{"compound": "Ti3Co2Cu", "space_group": "P-3m1", "method": "PET-OMat-S (machine-learned potential)", "bulk modulus [GPa]": 150}
{"compound": "CaSrBaSeO₆", "space_group": "F4̄3m", "method": "HSE06", "calculated smallest direct gap [eV]": 4.623}
{"compound": "Zn₅Cd₂O₇", "space_group": "R3m", "method": "SCAN+rVV10", "remark": "doubtful: it includes the strain energy of another functional's geometry", "formation energy [eV per atom]": -1.5}
{"compound": "AgY₃O₆", "space_group": "P2/m", "method": "MACE-MPA-0 (machine-learned potential)", "formation energy [eV per atom]": -2.8}
{"compound": "PdRhLa₂", "space_group": "P4/mmm", "method": "r2SCAN", "density of states within about 0.2 eV of the Fermi level [states/eV per atom]": 0.523, "Drude plasma energy (mean over directions) [eV]": 4.643, "Drude plasma energy (in the basal plane) [eV]": 4.770, "Drude plasma energy (along c) [eV]": 4.380, "resistivity times mean free path, ρλ (mean over directions) [10⁻¹⁶ Ω m²]": 14.31, "resistivity times mean free path, ρλ (in the basal plane) [10⁻¹⁶ Ω m²]": 13.38}
{"compound": "InVSbF₆", "space_group": "P3", "system": "biaxial ε_∥ = +1%, (0001) plane", "method": "rVV10", "lowest optical phonon at the zone centre (negative if imaginary) [cm⁻¹]": 77.00}
{"compound": "In₂TlMo₃Hf₆", "space_group": "Cmmm", "method": "r2SCAN", "formation energy [eV per atom]": -0.2}
{"compound": "Ta3TeS", "space_group": "Cmcm", "method": "LDA", "density of states within about 0.4 eV of the Fermi level [states/eV per atom]": 0.600}
{"compound": "MgK₂GeS₄", "space_group": "I4̄2m", "method": "rev-vdW-DF2", "volume [Å³ per atom]": 24}
{"compound": "Co₂RhTi", "space_group": "P4/mmm", "method": "SOGGA11", "volume [Å³ per atom]": 13}
{"compound": "Zr₂BiNaO₆", "space_group": "R3", "method": "HSE03+SOC", "elastic constant C13 [GPa]": 47.93, "elastic constant C33 [GPa]": 156.3, "elastic constant C44 [GPa]": 60.65, "Poisson's ratio (Hill average)": 0.234, "longitudinal speed of sound in a polycrystal [km/s]": 5.443, "transverse speed of sound in a polycrystal [km/s]": 3.206}
{"compound": "Y4In2O", "space_group": "I4/mmm", "method": "HSE06", "formation energy [eV per atom]": -1.3}
{"compound": "CsZn4BiAs2", "space_group": "P4/mmm", "method": "r2SCAN", "volume [Å³ per atom]": 25}
{"compound": "LaCa₂P₂", "space_group": "R3̄m", "method": "LDA (VWN)", "density of states within about 0.2 eV of the Fermi level [states/eV per atom]": 0.390}
{"compound": "fluorite-type NiSi₂", "experiment": "plasma energy = 4.6 eV (Drude fit to optical constants)", "method": "PBEsol", "density of states within about 0.2 eV of the Fermi level [states/eV per atom]": 0.298, "mean Fermi velocity [10⁵ m/s]": 6.564, "Drude plasma energy (mean over directions) [eV]": 5.518, "resistivity times mean free path, ρλ (mean over directions) [10⁻¹⁶ Ω m²]": 12.95}
{"compound": "Fe₂SrS₄", "space_group": "I4/m", "method": "PBEsol", "shear modulus (Hill average) [GPa]": 19.55, "Young's modulus (Hill average) [GPa]": 49.94, "largest spin moment on one atom [μB]": 2.122, "Poisson's ratio (Hill average)": 0.277, "longitudinal speed of sound in a polycrystal [km/s]": 3.970, "transverse speed of sound in a polycrystal [km/s]": 2.204}
{"compound": "sanmartinite (WZnO₄)", "experiment": "highest zone-centre phonon = 906.9 cm⁻¹ (wolframite, 298 K, highest Raman-active mode, Ag; infrared modes not listed, Raman spectroscopy)", "method": "HISS", "remark": "without LO-TO splitting", "highest zone-center phonon [cm⁻¹]": 962}
{"compound": "Zr₂LaBaO₆", "space_group": "P4/mmm", "method": "PBEsol", "density of states within about 0.2 eV of the Fermi level [states/eV per atom]": 0.372, "shear modulus (Hill average) [GPa]": 53.38, "Young's modulus (Hill average) [GPa]": 144.7, "elastic constant C11 [GPa]": 319.5, "elastic constant C12 [GPa]": 94.67, "elastic constant C13 [GPa]": 86.12}
{"compound": "AlCo₃Ta₂", "space_group": "Cmmm", "method": "PET-OMat-S (machine-learned potential)", "formation energy [eV per atom]": -0.3}
{"compound": "Co3Ni", "space_group": "Pm-3m", "method": "r²SCAN+SOC", "density of states within about 0.2 eV of the Fermi level [states/eV per atom]": 0.770, "largest spin moment on one atom [μB]": 1.932, "largest orbital moment on one atom, in size [μB]": 0.072}
{"compound": "Zn₂BeTe₃", "space_group": "P3m1", "system": "under 1 GPa pressure", "method": "HSE06", "lowest optical phonon at the zone centre (negative if imaginary) [cm⁻¹]": 40.88}
{"compound": "AuAgSb", "space_group": "P4/nmm", "method": "optB88-vdW", "density of states within about 0.4 eV of the Fermi level [states/eV per atom]": 0.327}
{"compound": "Co2SbAsS2", "space_group": "P21", "method": "optB88-vdW+U", "electron effective mass [electron masses]": 1.90}
{"compound": "AlGa₃Sb₃As", "space_group": "Pm", "method": "PBEsol", "shear modulus (Hill average) [GPa]": 31.01, "Young's modulus (Hill average) [GPa]": 78.34, "highest zone-centre vibration of the computed cell [cm⁻¹]": 330.0, "energy of mixing from Ga3AlSb4 and Ga3AlAs4 in the Amm2 structure [meV/atom]": 23.77, "Poisson's ratio (Hill average)": 0.263, "Vickers hardness (empirical estimate) [GPa]": 4.683}